Compound, Space group, System, Method, Remark, Result, measured
NaMoAl2F6, Fm-3m, -, r2SCAN+rVV10, -, maximum site-projected spin moment 1.944 μB, -
EuMn2Sb2, P3m1, -, HSE06 hybrid DFT, -, maximum site-projected spin moment 6.956 μB, -
In2CuO4, P4/ncc, on the lattice of Bi2CuO4, r2SCAN meta-GGA, -, maximum site-projected spin moment 0.630 μB, -
Ni5Ag3, Cmmm, on the lattice of Pd5Ag3, PBEsol+SOC, -, maximum site-projected spin moment 0.650 μB; magnitude of the largest atomic orbital magnetic moment 0.105 μB, -
silver ferrite, "I-42d, tetragonal", -, DFT-LDA, -, maximum site-projected spin moment 3.524 μB, -
Fr2MoAuI6, Fm-3m, -, HSE06 hybrid DFT, -, maximum site-projected spin moment 2.627 μB, -
SrCoS2O8, "C2/m, monoclinic", at the lattice parameters of BaCoS2O8, HSE06 hybrid DFT, -, maximum site-projected spin moment 2.719 μB, -
Sc3VO4Cl4, "Fmm2, orthorhombic", -, rVV10, -, maximum site-projected spin moment 1.584 μB; alloy formation enthalpy from the Pmmn parent compounds ScOCl and VOCl 12.64 meV/atom, -
calcium vanadium oxide (CaVO3), "Cmcm, orthorhombic", -, DFT-LDA, -, maximum site-projected spin moment 1.090 μB, -
VMoSe3Te, "P3m1, trigonal", -, revTPSS, -, maximum site-projected spin moment 0.938 μB, -
Ag3UO4, I4/mmm, -, TASK, -, maximum site-projected spin moment 1.172 μB, -
Sn2CuO2Cl2, "C2/m, monoclinic", -, r2SCAN+rVV10, -, maximum site-projected spin moment 0.640 μB, -
TlCoCl3, P63/mmc, -1.6% biaxial strain in the (10-10) plane, HSE06 hybrid DFT, -, maximum site-projected spin moment 2.699 μB; E_strain 1.903 meV/atom; half-trace of the in-plane stress tensor (compression negative) -0.771 GPa, -
CoSiSO2, "Pmc21, orthorhombic", external pressure of 4 GPa, HSE06 hybrid DFT, -, maximum site-projected spin moment 0.995 μB, -
rhombohedral nickel trifluoride, "R-3c, rhombohedral", -, DFT-LDA, -, maximum site-projected spin moment 0.778 μB, -
OsHBr6, "C2/m, monoclinic", external pressure of 2 GPa, HSE06+D3(BJ), -, maximum site-projected spin moment 1.934 μB, -
silver copper fluoride (AgCuF6), "P312, trigonal", strained +2.4% in shear between [11-20] and [1-100], WC, "doubtful: a missing or small moment may come from starting with too little spin, or none", maximum site-projected spin moment 0.000 μB, -
wolframite-type nickel molybdate, -, uniaxial [100] strain of -1.2%, GGA-PBEsol, not the ground state, "maximum site-projected spin moment 1.472 μB; E_strain 0.702 meV/atom; uniaxial stress (+ tensile, − compressive) -1.813 GPa", "unstrained NiMoO4 (C2/m): ordered moment 1.62 μB (for Ni, 1.5 K, neutron powder diffraction)"
NiGa2O4, P-3m1, -, HSE06 hybrid DFT, -, maximum site-projected spin moment 1.754 μB, -
potassium lanthanum terbium sulfide (K3LaTb2S6), "C2/m, monoclinic", -, r2SCAN meta-GGA, -, maximum site-projected spin moment 5.944 μB; alloy formation enthalpy from the R-3m parent compounds KTbS2 and KLaS2 5.884 meV/atom, -
Fr2Mn2BrCl5, "Amm2, orthorhombic", uniaxial [100] strain of +2.4%, GGA-PBEsol, not the ground state, "maximum site-projected spin moment 4.434 μB; E_strain 2.253 meV/atom; uniaxial stress (+ tensile, − compressive) 1.025 GPa", -
manganese(II) oxide, "P63mc, hexagonal", at the lattice parameters of CdO, TASK, -, maximum site-projected spin moment 4.639 μB, "unstrained MnO (Fm-3m): ordered moment 5 μB (for Mn, neutron diffraction)"
MnSe, R-3m, -, r2SCAN meta-GGA, -, maximum site-projected spin moment 4.458 μB, -
Sr2MnZnO2S2, "Cm, monoclinic", -, r2SCAN meta-GGA, -, maximum site-projected spin moment 3.906 μB, -